PBEsol gives LiHg$_3$ (space group P6$_3$/mmc) a lattice parameter along the a axis of 6.243 Å, a c-axis length of 4.782 Å, a ρ of 12.52 g/cm3, an avg. NN distance r$_{NN}$ of 2.966 Å, a distance from lithium to the closest atom in its first coordination shell of 2.966 Å and a d$_{max}$ from Li to its first coordination shell of 3.122 Å. In experiments on LiHg3 (P63/mmc), a = 6.253, c = 4.804 Å (Ni3Sn type, hexagonal).

r2SCAN gives rock-salt SrO (space group Fm-3m) a calculated direct band gap of 3.846 eV. Experiment gives it a smallest direct gap of 5.79 eV (NaCl type, single crystal, 2 K, direct gap at X point).

WC gives cubic BaTiO$_3$ (space group Pm-3m) a m$_e$* of 0.58 m₀. When BaTiO3 (P4mm) is measured, the electron mass is 6.5 m_e.

r2SCAN predicts that Au3Cu5Sb8 (space group P-3m1) (+1% biaxial strain in the (0001) plane) has a N(E) within ~0.4 eV of E$_F$ of 0.419 states/eV per atom, an energy relative to the unstrained structure of 1.769 meV/atom and an average in-plane stress (σ$_{xx}$ + σ$_{yy}$)/2 (tensile > 0) of 1.397 GPa.

GW (G0W0@PBE) predicts that BSb (space group F-43m) has a calculated band gap of 1.13 eV.

PBEsol gives ilmenite-type GeMnO3 (space group R-3) (remark: not the ground state) a largest local magnetic moment (spin contribution) of 4.439 μ_B. In experiments on it, the ordered moment is 4.6 μB (for Mn, 4.2 K, time-of-flight neutron powder diffraction).

PBE+U gives Ba$_2$SnTiO$_6$ (space group P4/mmm) a calculated direct band gap of 1.869 eV.

WC predicts that AgAlO2 (space group P63/mmc) (+1.5% biaxial strain in the (0001) plane) has an energy relative to the unstrained structure of 5.466 meV/atom and an average in-plane stress (σ$_{xx}$ + σ$_{yy}$)/2 (tensile > 0) of 4.988 GPa.

r2SCAN gives Mg2Sb (space group Fm-3m) a lowest ω$_{opt}$(Γ) (< 0 if imaginary) of 168.4 cm-1.

PBE+U predicts that MgFe$_3$Ge$_2$O$_8$ (space group C2/m) has a mean atomic volume of 11.9 Å³/atom.

PBEsol gives PbZnS$_2$ (space group R-3m) a bulk modulus of 75 GPa.

PET-OMAD-S (machine-learned potential) gives NiSnAs2 (space group R3m) a mean atomic volume of 22.3 Å³/atom.

PET-MAD-S 1.6 (machine-learned potential) gives ZnSiBi$_2$ (space group P3m1) a mean atomic volume of 31.1 Å³/atom.

PET-MAD-S 1.6 (machine-learned potential) gives Cs$_2$SnI$_6$ (space group Fm-3m) a Hill shear modulus of 4.47 GPa, an E$_{Hill}$ of 11.68 GPa, a C$_{11}$ of 12.62 GPa, a C$_{12}$ of 8.73 GPa, a C$_{44}$ of 7.72 GPa and a VRH Poisson's ratio of 0.306.

PET-OMat-S (machine-learned potential) gives WTiO$_4$ (space group Cmmm) (remark: doubtful: it relaxed to a cell whose proportions differ from the given one's by over 8%) a lowest ω$_{opt}$(Γ) (< 0 if imaginary) of -255.1 cm-1.

PBE gives SrCoSeO$_2$ (space group P4/mmm) (remark: doubtful: the average over energy may be far from the value at the Fermi level itself, and can even change the other way) a N(E) within ~0.4 eV of E$_F$ of 0.754 states/eV per atom.